Calculated properties

When RuO2 (space group P42/mnm) (-2.25% biaxial strain in the (001) plane) is calculated with GFN1-xTB (tight binding), the V/N is 10.2 Å^3/atom. Experimentally, unstrained RuO2 (P42/mnm) has a volume of 10.46 Å³/atom (diffraction).

When K2Li4BiSb (space group Pmm2) (-2.25% uniaxial strain along [001]) is calculated with MACE-MPA-0 (machine-learned potential), the wavenumber of the lowest-lying optical phonon at the Brillouin zone centre (negative if imaginary) is 58.91 cm⁻¹.

When BeAg2SiO4 (space group I-4) is calculated with MACE-MPA-0 (machine-learned potential), the bulk modulus B is 117 GPa.

When Ni2B (space group I4/mcm) (at 8 GPa) is calculated with r²SCAN-L, the mean density of states in a window of roughly ±0.2 eV centred on E$_{F}$ is 0.604 states/eV per atom.

We ran HSEsol on CsRbLi$_{2}$Te$_{2}$ (space group P4mm) and found that its theoretical bandgap energy is 3.02 eV.

We ran AM05 on PdNi2AgSn2 (space group Cmmm) and found that its mean density of states in a window of roughly ±0.4 eV centred on E$_{F}$ is 0.511 states/eV per atom.

We ran bond-order (force field) on sphalerite-type CdSe (uniaxial [110] strain of -1.5%) (remark: without LO-TO splitting) and found that its ω$_{max}$(Γ) is 229 cm⁻¹. Experiment gives unstrained CdSe (zincblende, F-43m) a zone-centre TO phonon of 169 cm⁻¹ (300 K).

When Ca$_{2}$LaNbO$_{6}$ (space group I4/m) is calculated with HLE16 (remark: doubtful), the m$_{h}$* (harmonic average over directions) is 2.080 m_e.

When MgCdZn2Te4 (space group R3m) is calculated with HSE06 hybrid DFT, the theoretical direct gap E$_{g}$,dir is 1.831 eV.

We ran HSEsol on InAuSn (space group F-43m) and found that its elastic modulus C$_{44}$ is 19.81 GPa, its ν (Hill average) is 0.385, its polycrystalline P-wave velocity is 3.235 km s⁻¹, its polycrystalline transverse sound velocity is 1.398 km s⁻¹ and its Debye temperature from elastic wave velocities is 164.0 K.

When B11 AgTi (space group P4/nmm) is calculated with LAK (remark: doubtful: it includes the strain energy of another functional's geometry), the ΔH$_{f}$ is 0.04 eV per atom. In experiments on it, the formation enthalpy is -3.199 kJ/mol (powder, direct synthesis calorimetry).

When As2TeSeCl2 (space group P-1) is calculated with rVV10, the ΔH$_{f}$ is -0.43 eV per atom.

We ran r²SCAN+D3(BJ) on ZrPb2S5Se (space group P3m1) and found that its wavenumber of the lowest-lying optical phonon at the Brillouin zone centre (negative if imaginary) is 18.11 cm⁻¹.

We ran PET-OMat-S (machine-learned potential) on CdHg$_{3}$Te$_{3}$Se (space group Cm) and found that its bulk modulus B is 36 GPa.

We ran BEEF-vdW on CdI2-type SiS$_{2}$ ((0001) in-plane biaxial strain of +1.5%) and found that its wavenumber of the lowest-lying optical phonon at the Brillouin zone centre (negative if imaginary) is 223.1 cm⁻¹.

We ran rMS-RPBEl on Pd (space group Fm$\bar{3}$m) ((111) in-plane biaxial strain of -0.75%) and found that its theoretical bandgap energy is 0.00 eV. As measured, unstrained Pd (Fm-3m) has a band gap of 0 eV (a metal, no gap).

When ZrNb$_{3}$C$_{2}$P$_{2}$ (space group P3m1) is calculated with HSE06 hybrid DFT, the V/N is 13.9 Å^3/atom.

When B$_{3}$PAsSb (space group Cm) is calculated with DFT (PBEsol) (remark: doubtful), the average electronic part of the relative permittivity is 10.56, the directionally averaged lattice thermal conductivity κ$_{L}$ at 300 K is 153.1 W m-1 K-1, the κ$_{l}$,avg (300 K, no isotope scattering) is 175.3 W m-1 K-1 and the polarization-averaged long-wavelength refractive index is 3.250.

When Rh$_{5}$Ni (space group P4/mmm) is calculated with AM05, the ΔH$_{f}$ is 0.02 eV per atom.

We ran DFT-LDA on Na$_{3}$SeF (space group Pm$\bar{3}$m) and found that its ΔH$_{f}$ is -1.78 eV per atom.

When HfCuSn (space group P$\bar{6}$m2) is calculated with r²SCAN+rVV10+SOC, the ΔH$_{f}$ is -0.27 eV per atom.

We ran r²SCAN+D4 on Ga$_{3}$B$_{4}$P$_{7}$ (space group I$\bar{4}$m2) ((100) in-plane biaxial strain of -2%) and found that its elastic strain energy is 12.03 meV per atom and its mean biaxial stress (tension positive) is -6.631 GPa.

When Ru$_{2}$Ni (space group P$\bar{3}$m1) ((0001) in-plane biaxial strain of +1.6%) is calculated with r2SCAN meta-GGA, the room-temperature resistivity is 19.6 μΩ·cm.

When BaSrZnAl (space group R3m) is calculated with DFT (PBEsol), the theoretical bandgap energy is 0.00 eV.